DFT results

When Bi3SbSe3Te3 (space group #6) is calculated with PBE+D3(BJ), the cell volume per atom is 30.3 Å^3/atom.
We ran PBE on InGaAl2O6 (space group #146) (remark: without LO-TO splitting) and found that its highest optical phonon frequency at Γ is 658 1/cm.
When wurtzite aluminium nitride ((10-10) biaxial strain, ε_∥ = +1.6%, ε_⊥ = 0) is calculated with HSEsol, the calculated band gap is 5.54 eV. Experiment gives unstrained AlN (wurtzite, P63mc) a band gap of 5.9 eV (300 K).
We ran r2SCAN on Fe3PtNi3 (space group #160) ((0001) in-plane biaxial strain of +2.4%) and found that its density of states within about 0.2 eV of the Fermi energy is 0.863 states/eV per atom, its spin polarization ratio near the Fermi energy is -65.63 % and its max. atomic spin moment m_s is 3.095 μB.
When arsenopyrite (iron arsenide sulfide) ((100) in-plane biaxial strain of -1.5%) is calculated with PBE (remark: doubtful), the frequency of the lowest Γ-point optical mode (negative values denote imaginary frequencies) is 140.8 1/cm, the mean high-frequency relative permittivity is 24.16 and the long-wavelength index of refraction (isotropic average) is 4.915.
We ran LDA on TiPtNi2Si4 (space group #6) and found that its density of states within about 0.2 eV of the Fermi energy is 0.503 states/eV per atom.
We ran PBEsol on CdMnSeTe (space group #160) (spins antiparallel between neighbouring (10-10) planes) and found that its mass density is 5.443 g/cm^3 and its mean NN distance is 2.596 Å.
When Co4Zr3Ge6 (space group #139) is calculated with PBE, the lattice parameter a is 3.816 Å and the unit cell dimension c is 27.98 Å.
We ran LDA on Ti4CdSnC2 (space group #187) (same cell size and shape as Zr4CdSnC2) and found that its density of states within about 0.2 eV of the Fermi energy is 0.673 states/eV per atom.
When Na3As-type trilithium phosphide ((0001) in-plane biaxial strain of +1%) is calculated with PBEsol, the lattice parameter a is 4.272 Å, the unit cell dimension c is 7.551 Å, the mass density is 1.442 g/cm^3, the mean NN distance is 2.490 Å, the d_min(P–first shell) is 2.466 Å and the maximum distance from P to its first-shell neighbors is 2.768 Å. When unstrained Li3P (Na3As type, P63/mmc) is measured, a = 4.264, c = 7.579 Å. When unstrained Li3P (hexagonal, P63/mmc) is measured, the density is 1.43 g/cm³.
We ran PBE0@PBE on epsilon-indium sulphide ((10-10) in-plane biaxial strain of +2%) (remark: doubtful: the step to a band edge, which was taken from another method's bands, may not hold here) and found that its calculated smallest direct gap is 1.651 eV. In the lab, unstrained In2S3 (β, I41/amd) shows a smallest direct gap of 2.03 eV (300 K, optical).
When Ba2Co2O5 (space group Ima2) is calculated with PBE+U, the E_form is -2.11 eV/atom.
We ran PBE on CeYIr6B4 (space group #191) and found that its magnetization M is 0.02 Bohr magnetons per atom.
We ran PBE+U on NaVFeF7 (space group #63) and found that its E_form is -2.91 eV/atom.
We ran PBE on Th2S3-type Ti2O3 (space group Pnma) (+3% biaxial strain in the (001) plane, other dimensions held) and found that its elastic strain energy is 26.52 meV atom⁻¹ and its half-trace of the in-plane stress tensor (compression negative) is 14.74 GPa.
We ran PBE+D3(BJ) on an ultrathin sheet of Sb2SSeTe (remark: without LO-TO splitting) and found that its highest optical phonon frequency at Γ is 247 1/cm.
We ran optB88-vdW on B4AlSb5 (space group #44) (remark: doubtful: the gap is so narrow that the bands may be inverted) and found that its reciprocal of the direction-averaged inverse hole effective mass is 0.241 mₑ.
We ran PBE on WMn (space group #65) and found that its DOS at E_F is 0.821 states/eV per atom, its average Fermi velocity is 4.563 10⁵ m/s, its spin polarization ratio near the Fermi energy is 38.67 % and its max. atomic spin moment m_s is 1.571 μB.
When BST 50/50 (space group #25) is calculated with r2SCAN, the cell volume per atom is 12.5 Å^3/atom.
When W2MoSi6 (space group #21) ((100) in-plane biaxial strain of +1.5%) is calculated with PET-OMAD-S (machine-learned potential), the frequency of the lowest Γ-point optical mode (negative values denote imaginary frequencies) is 137.3 1/cm.
When wurtzite indium monoantimonide is calculated with PBEsol (remark: without LO-TO splitting), the highest optical phonon frequency at Γ is 175 1/cm. Experiment gives InSb (zincblende, F-43m) a highest zone-centre phonon of 179.6 cm⁻¹ (300 K, polarized micro-Raman).
When PbSrRu2O6 (space group Fm-3m) is calculated with PBEsol, the cell volume per atom is 12.0 Å^3/atom.
When ZrPtS4 (space group #12) (under uniaxial strain of +1.6% in the [001] direction, other dimensions fixed) is calculated with optB88-vdW, the m_e* is 0.40 mₑ.
When ZrTaNb2N4 (space group #25) ((001) in-plane biaxial strain of -3%) is calculated with r2SCAN, the density of states within about 0.2 eV of the Fermi energy is 0.299 states/eV per atom and the half-trace of the in-plane stress tensor (compression negative) is -21.70 GPa.